Zr3Se2 in I4/mmm, at 4.5 GPa
functional: GFN1-xTB (tight binding)
volume: 22.4 Å³/atom

Au₄CoMg₃ in I4/mmm
functional: r²SCAN
volume: 16.5 Å³/atom

FePt₈ in I4/mmm
functional: PBEsol
volume: 14.7 Å³/atom

D019 AlTi₃, ε_biax = +1.2% in the (10-10) plane
functional: r²SCAN
volume: 16.8 Å³/atom
experiment: unstrained AlTi3 (P63/mmc): volume 16.72 Å³/atom (300 K, diffraction)

Ag₂BaSe₄Sn in I-42m
functional: mBEEF
volume: 29.3 Å³/atom
experiment: Ag2BaSe4Sn (I222): volume 27.81 Å³/atom (298 K, diffraction)

L12 Au₃Cu, ε_biax = -2% in the (110) plane
functional: EAM (force field)
volume: 15.2 Å³/atom
experiment: unstrained Au3Cu (Pm-3m): volume 15.58 Å³/atom (diffraction)

Pb₇S₅SeTe in R3m
functional: MACE-MPA-0 (machine-learned potential)
volume: 28.8 Å³/atom

ordered Mg₀.₂₅Hg₀.₇₅S in R3m
functional: r²SCAN
volume: 25.2 Å³/atom

SnSi4C3Ge2 in Imm2, -0.5% biaxial strain in the (100) plane
functional: r²SCAN+rVV10
volume: 15.9 Å³/atom

SiCl2F3I in Cmce, at 0.5 GPa
functional: PET-MAD-S 1.6+D3(BJ) (machine-learned potential)
volume: 21.6 Å³/atom

FeGa in Pm-3m
functional: PBEsol
volume: 11.8 Å³/atom
experiment: FeGa (R-3m): volume 13.33 Å³/atom (diffraction)

Co₂InMnN in P4/mmm
functional: r²SCAN
remark: doubtful
volume: 11.8 Å³/atom

CaF₆InNa in P3
functional: HSE06
volume: 11.8 Å³/atom

PdAu2 in Cmmm
functional: PBEsol
volume: 16.1 Å³/atom

Bi3As5Te6 in Pm
functional: MACE-MPA-0+D3(BJ) (machine-learned potential)
volume: 28.5 Å³/atom

FePtSb₆ in C2/m
functional: r²SCAN
volume: 24.6 Å³/atom

Fe₆MnPt in P-6m2
functional: MACE-MPA-0 (machine-learned potential)
volume: 12.3 Å³/atom

Zr4NbN5 in R-3m
functional: PBEsol
volume: 11.5 Å³/atom

A-type La₂O₃, ε_biax = +1% in the (11-20) plane
functional: PBEsol
volume: 16.1 Å³/atom
experiment: unstrained La2O3 (Ia-3): volume 18.62 Å³/atom (diffraction)

LiAgAl2Sn2Se8 in Imm2, +1.5% uniaxial strain along [001]
functional: PET-OMat-S (machine-learned potential)
volume: 24.4 Å³/atom

MnNi₅RhTa in Pmmm, -1.6% axial strain in the [010] direction
functional: PET-OMat-S (machine-learned potential)
volume: 12.2 Å³/atom

Ta5Pd2 in I4/mmm
functional: PET-MAD-S 1.6 (machine-learned potential)
volume: 17.1 Å³/atom

Ir₃MoNi₂ in C2/m
functional: HSE06
volume: 13.1 Å³/atom

Cr5Mo4Fe in P4/mmm
functional: PBEsol
volume: 12.9 Å³/atom